First-principles data

In the lab, Ti2CS (P63/mmc) shows a bulk modulus of 140 GPa (hexagonal MAX phase, polycrystal, 298 K, sound velocities). With revPBE, we obtain for H-phase Ti2CS a bulk modulus of 171 GPa. Experimentally, SnMn3 (P63/mmc) has a bulk modulus of 64.5 GPa (hexagonal kagome, antiferromagnetic, single crystal, 300 K, resonant ultrasound spectroscopy). With PBEsol, we obtain for SnMn3 in P63/mmc a bulk modulus of 167 GPa.